Computed values

[HSE06@PBE] Mg₂CdZnS₄ (space group No. 12): calculated band gap = 2.29 eV
[LDA (VWN)] hexagonal BN, +2.4% isotropic strain within the (0001) plane: calculated band gap = 3.18 eV [experiment: unstrained BN (hexagonal, P63/mmc): band gap = 6.4 eV (approximate)]
[PBE+D3(BJ)] LiAgSe (space group No. 216): calculated band gap = 0.28 eV
[r²SCAN] B2 NiMn (space group No. 221): calculated band gap = 0.00 eV [experiment: NiMn (L1_0, P4/mmm): band gap = 0 eV (a metal, no gap)]
[LDA] In₃SbSe₆, ultrathin sheet, same cell size and shape as Bi₃SbSe₆: calculated band gap = 0.40 eV
[GW (G0W0@PBE)] HfZr2TiO8 (space group C222): calculated band gap = 4.80 eV
[WC] cubic perovskite CsMgF₃, -3% strain applied along the [111] axis: calculated band gap = 6.86 eV
[PBEsol] VGe3 (space group Pm-3n), +2.4% uniaxial strain along [111], other dimensions held: calculated band gap = 0.00 eV
[HSE06@PBE] ordered In₀.₂₅Al₀.₇₅P (space group No. 6), 1 GPa: calculated band gap = 2.25 eV
[HSEsol] ordered Al₀.₅Ga₀.₅N (space group No. 156): calculated band gap = 4.14 eV
[rVV10] ReSSe (space group P3m1): calculated band gap = 0.00 eV [experiment: ReSSe (alloy, P-1): optical gap = 1.39 eV (exciton peak in optical absorption)]
[vdW-DF-cx] Zr₂Mo₃C₃Sn₂ (space group No. 156): calculated band gap = 0.00 eV